DFT results

- CrLaO₃ in Pnma, spins alternating (001) planes: PBE cell volume per atom 11.9 Å³ per atom; vs lab value: CrLaO3 (Pnma): volume = 11.76 Å³/atom (293 K, diffraction)
- Sr-fresnoite (TiSr₂Si₂O₈): rigid-ion Morse (force field) cell volume per atom 13.8 Å³ per atom; vs lab value: volume = 13.38 Å³/atom (293 K, diffraction)
- Co₃Ru₃Nb₂ in P-4m2: PBEsol cell volume per atom 13.0 Å³ per atom
- Fe2SSe in C222: PBE cell volume per atom 18.9 Å³ per atom
- GeBiSbSe4 in I-4m2: vdW-DF-C09 cell volume per atom 27.2 Å³ per atom
- CuSrO₂ in Cmcm: PET-OMAD-S (machine-learned potential) cell volume per atom 14.0 Å³ per atom
- In₄As₃N in P-43m: SevenNet-l3i5 (machine-learned potential) cell volume per atom 25.1 Å³ per atom
- InNiTi in Amm2: SevenNet-l3i5 (machine-learned potential) cell volume per atom 17.1 Å³ per atom
- SnO₂ in Fd-3m: PET-MAD-S 1.6+D3(BJ) (machine-learned potential) cell volume per atom 28.3 Å³ per atom; vs lab value: SnO2 (P42/mnm): volume = 11.92 Å³/atom (diffraction)
- SiGe5P8 in Pm: PBE cell volume per atom 23.3 Å³ per atom
- HFeO₂ in Cm: PBEsol cell volume per atom 9.0 Å³ per atom; vs lab value: HFeO2 (Cmc21): volume = 9.32 Å³/atom (diffraction)
- Li₂InF₃ in Immm, at 4.5 GPa: r2SCAN+D3(BJ)-ATM cell volume per atom 11.2 Å³ per atom
- NiRu₅Ti₄ in P4/mmm, -1% biaxial strain in the (110) plane: PBEsol cell volume per atom 13.6 Å³ per atom
- rutile-type ZrO2 in P42/mnm, +0.5% biaxial strain in the (001) plane: PBEsol cell volume per atom 12.8 Å³ per atom; vs lab value: unstrained ZrO2 (P21/c): volume = 11.72 Å³/atom (diffraction)
- SnTiCa₂O₆ in Pmm2: MACE-MPA-0 (machine-learned potential) cell volume per atom 13.1 Å³ per atom
- Cu₃NiIr₂ in P-3m1: MACE-MPA-0 (machine-learned potential) cell volume per atom 12.9 Å³ per atom
- Ag₂Au in I4/mmm: MACE-MPA-0 (machine-learned potential) cell volume per atom 18.2 Å³ per atom
- Ga₂TeSe in P6₃mc, +1.5% biaxial strain in the (0001) plane: PET-MAD-S 1.6+D3(BJ) (machine-learned potential) cell volume per atom 27.8 Å³ per atom
- hexagonal diamond Si in P63/mmc, -1% uniaxial strain along [1-100]: modified Tersoff (force field) cell volume per atom 19.9 Å³ per atom; vs lab value: unstrained Si (Fd-3m): volume = 20.02 Å³/atom (298 K, diffraction)
- HfZr2MoO8 in Pmm2: PBEsol cell volume per atom 10.6 Å³ per atom
- Ni₄ZrCe in F-43m: PBEsol cell volume per atom 14.1 Å³ per atom
- Ni2InSn in Fm-3m: PBE cell volume per atom 15.9 Å³ per atom
- 2H graphite (C), +1% biaxial strain in the (0001) plane: rev-vdW-DF2 cell volume per atom 8.9 Å³ per atom; vs lab value: unstrained C (P63/mmc): volume = 8.82 Å³/atom (diffraction)
- PtSi₂C₂Sn in P3m1: rev-vdW-DF2 cell volume per atom 13.7 Å³ per atom